PbHgSTe [R3m, no. 160], neutral vacant sulfur site, 32-atom cell, from the pure elements; DFT (r2SCAN); defect formation energy: 1.00 eV
ruthenium palladium nickel silicide RuPd2NiSi8 [Cm, no. 8]; DFT-PBE; DOS within ~0.4 eV of E_F: 0.278 states/eV per atom
hafnium vanadium selenide Hf3VSe8 [C2/m, no. 12], two-dimensional (2D) nanosheet, 2 layers; optB88-vdW (remark: doubtful); electron work function: 5.50 eV
zinc-blende ZnSe (110) surface, 12.0 Å film; PBEsol+D3(BJ); E_vac − E_CBM: 3.92 eV [lab value: electron affinity 4.12 eV ((110) face, photoemission ionisation energy minus band gap)]
platinum fluoride PtF4 [Fdd2, no. 43], (010) facet, 9.6 Å film; optB88-vdW; calculated E_g: 0.00 eV
Ba2LaNbO6 [C2/m], Sc substituting for La, 1 in 4; DFT-PBEsol; unit cell dimension a: 10.41 angstrom; b lattice parameter: 5.992 angstrom; c-axis length: 6.040 angstrom; mean dopant-site bond length (CN = 6): 2.157 angstrom; volume change per atom: -2.522 %
Si2GeP3, two-dimensional (2D) nanosheet; DFT-PBE; E_f: -0.11 eV per atom
strontium silver arsenide SrAg2As2 [P4/nmm, no. 129]; revPBE+D3(BJ); DOS within ~0.2 eV of E_F: 0.280 states/eV per atom
CuTe2Cl [P2_1/c, no. 14]; PBE+D3(BJ); cell volume per atom: 26.0 Å³/atom [lab value: volume 27.39 Å³/atom (diffraction)]
MnFe2 intermetallic [P-3m1, no. 164]; PET-OMat-S (machine-learned potential) (remark: without LO-TO splitting); highest phonon wavenumber at q = 0 (without LO–TO splitting): 276 1/cm
AuCd-type MoPt (001) surface, 19.6 Å film; MEAM (force field); surface formation energy: 2.15 J/m²
sodium copper sulfide Na2Cu4S3 [C2/m, no. 12], neutral copper on the sodium site (13-fold site), 36-atom cell, from the pure elements; DFT (r2SCAN); defect formation energy: 2.40 eV
HfTi4N5 [I4/m], (001) surface, 6.5 Å film; DFT (r2SCAN); DOS within ~0.2 eV of E_F: 0.451 states/eV per atom
LiS [P63/mmc]; PBE+D3(BJ); harmonic average of the effective mass of holes over crystal directions: 0.784 mₑ
NbS2 [P63/mmc], neutral H interstitial, 24-atom cell; PBE+D3(BJ); largest atomic shift in the host crystal: 0.043 angstrom
rhodium iridium oxide RhIrO4 [Cmmm, no. 65], neutral vacant iridium site, 24-atom cell, from the pure elements; DFT (r2SCAN) (remark: doubtful: it includes the strain energy of another functional's geometry); defect formation energy: 5.37 eV